First-principles data

| Compound | Symmetry | System | measured | Functional | Remark | Result |
|---|---|---|---|---|---|---|
| rutile-type osmium dioxide | - | -4.5% isotropic strain within the (110) plane | unstrained OsO2 (P42/mnm): volume 10.75 Å³/atom (diffraction) | r2SCAN meta-GGA | - | atomic volume 9.9 A^3/atom |
| AlBN₂ | R3m, #160 | - | - | PBE0@PBE | - | calculated smallest direct gap 6.026 eV |
| cristobalite-type boron arsenate | - | +1.5% isotropic strain within the (001) plane | - | GW (G0W0@PBEsol) | - | calculated bandgap energy 7.67 eV |
| B2 TiRu | Pm-3m | - | - | DFT (PBEsol) | doubtful | average Fermi velocity 6.644 10⁵ m/s |
| ordered In₀.₅Al₀.₅P | P-4m2, #115 | uniaxial strain ∥ [110]: -0.8% | - | DFT (PBEsol) | - | modulus of rigidity (Hill average) 38.12 GPa; VRH Young's modulus 98.19 GPa; E(ε) − E(0) 0.315 meV per atom; σ (uniaxial, tension positive) -0.544 GPa; Poisson's ratio νH in the Hill approximation 0.288 |
| magnesium germanium nitride | I-42d, #122 | - | MgGeN2 (Pna21): band gap 4.28 eV (film, optical transmittance) | DFT (PBEsol) | - | calculated smallest direct gap 2.596 eV |
| ZnSiN2 | R3m | -4.5% biaxial strain in the (0001) plane | - | GW (G0W0@PBE) | - | calculated smallest direct gap 2.177 eV |
| In₃PSb₂ | Imm2, #44 | - | - | DFT (PBEsol) | - | modulus of rigidity (Hill average) 23.59 GPa; VRH Young's modulus 60.98 GPa; Poisson's ratio νH in the Hill approximation 0.292; hardness (Vickers, empirical estimate) 3.563 GPa; vL (polycrystal) 3.830 km/s; transverse wave speed cT in a polycrystalline solid 2.075 km/s |